Computed values

GeSiCSn (R3m), Bi atom occupying a Ge lattice site (3-fold site), 1 in 8; PET-MAD-S 1.6 (machine-learned potential); substitution energy E_sub 1.86 eV
diiron silicide (Fe2Si) (I4/mmm), (001) surface, 4.4 Å film; PBEsol; computed bandgap 0.00 eV
In4GaP3As2 (Cm); PBEsol; a-axis length 7.196 Å; b-axis lattice constant 4.155 Å; length of lattice vector c 17.19 Å
ordered CaI0.25Br1.75 (Cm); PET-OMat-S (machine-learned potential); polycrystalline transverse sound velocity 1.743 km/s; elastic-constant Debye temperature T_D 176.8 K
ordered Ta0.5Nb0.5C (100) (C2/m), 15.7 Å film; PBE; computed bandgap 0.00 eV
TiNbSi4 (Amm2), neutral Ti monovacancy, 30-atom cell, from the pure elements; rev-vdW-DF2 (remark: doubtful: it includes the strain energy of another functional's geometry); defect formation enthalpy ΔH_f 1.87 eV
Ba2Hf7O16 (R-3), neutral Hf vacancy (6-fold site), 25-atom cell; optB88-vdW; net μ_spin per cell 4 μB; largest atomic spin magnetic moment 0.507 μB
ordered ZnS0.6Se0.4 (100) (C2), 17.3 Å film; PBEsol; ionization potential 5.73 eV
ordered GaSb0.5P0.5 (P-4m2); PBE; Voigt–Reuss–Hill shear modulus 36.39 GPa; Hill Young's modulus E_H 89.90 GPa; mixing energy relative to GaSb and GaP in the F-43m structure 74.70 meV per atom; Poisson's ratio (Hill) 0.235; aggregate compressional wave velocity V_P 4.669 km/s; polycrystalline transverse sound velocity 2.748 km/s
ordered Cd0.5Hg0.5S (11-20) (P3m1), 8.4 Å film; RPBE; computed minimum direct energy gap 1.382 eV
PbSnSTe (R3m); PBE (remark: without LO-TO splitting); highest phonon wavenumber at q = 0 (without LO–TO splitting) 160 cm-1
ordered Mg0.5Zn0.5O (11-20) (R3m), 4.9 Å film; HSE06@PBE; computed minimum direct energy gap 3.923 eV; vs experimental value: Mg0.5Zn0.5O (alloy, P63mc): band gap = 4.5 eV (film)
YSc2In2N5 (R3m), Ti atom occupying an Y lattice site, 1 in 4; r²SCAN+D3(BJ); substitution energy E_sub 0.87 eV
GeSi5 (Imm2), (010) surface, 5.8 Å film, hydrogen-capped; HSE06@PBE; ionization potential 5.08 eV
In2SiS (R3m), (11-20) surface, 6.4 Å film; r²SCAN+rVV10; EA 4.59 eV
Si3Ge2Sn (11-20) (P3m1), 4.0 Å film, hydrogen-capped; r²SCAN (remark: doubtful: it includes the strain energy of another functional's geometry); γ (relative to bulk and molecular H2) 0.195 J m⁻²
Nb2CS2, two-dimensional structure; r²SCAN; electronic density of states near the Fermi level (within about 0.4 eV) 0.292 states/eV per atom
Na3Ag2Cl5 (Immm), neutral Na self-interstitial, 30-atom cell, from the pure elements; MACE-MPA-0 (machine-learned potential); defect formation enthalpy ΔH_f -1.24 eV
V4C3N (Pm-3m), neutral C monovacancy, 32-atom cell; PBEsol; mean outward displacement of first-shell atoms from the defect site 0.122 Å; largest atomic shift in the host crystal 0.123 Å
CoNi2Al3 (100) (Cmmm), 6.1 Å film; PBE; electronic density of states near the Fermi level (within about 0.2 eV) 0.505 states/eV per atom
ordered Ga0.5Al0.5N (11-20) (R-3m), 7.3 Å film; PBE; work function Φ 4.62 eV
Ti3S5Se, neutral S monovacancy (site 2 of 5) in a sheet, 27-atom cell, from the pure elements; r²SCAN; defect formation enthalpy ΔH_f 2.20 eV
NbSb3O10 (Cm); PBE (remark: doubtful); harmonic mean of the directional hole effective masses 2.249 m_e
B3As2Sb (P3m1), (11-20) surface, 5.2 Å film; r²SCAN; average nearest-neighbor distance 2.076 Å; vertical distance between the film's topmost and bottommost nuclei 4.254 Å; minimum distance between any two atoms 2.024 Å
CaCdAsBr (11-20) (P-6m2), 9.6 Å film; PBE (remark: doubtful: it includes the strain energy of another functional's geometry); specific surface energy 0.03 J m⁻²
alpha-cristobalite silica (001), 8.9 Å film; RPBE; EA 4.43 eV; vs experimental value: SiO2 (amorphous): electron affinity = 0.9 eV (298 K)
Sb2SeTe2 (R3m), two-dimensional structure, 1 layer; PBE+D3 (remark: doubtful: it includes the strain energy of another functional's geometry); enthalpy of formation -0.09 eV atom⁻¹
Heusler LiPd2Ge (Fm-3m), neutral Ge vacancy, 32-atom cell; PBEsol; electronic density of states near the Fermi level (within about 0.4 eV) 0.458 states/eV per atom
corundum-type indium oxide (10-11) (R-3c), 9.2 Å film; optB88-vdW (remark: doubtful: it includes the strain energy of another functional's geometry); specific surface energy 1.64 J m⁻²
NiCu (11-20) (P-6m2), 8.6 Å film; PBEsol (remark: doubtful); spin polarisation near the Fermi level -51.28 %
1T-TiSe2 (P-3m1); PBE+D3(BJ); mean atomic volume 20.5 Å³ per atom; vs experimental value: volume = 21.60 Å³/atom (diffraction)
ordered Zr0.5Ti0.5O2 (001) (P21), 10.3 Å film; r²SCAN; specific surface energy 2.49 J m⁻²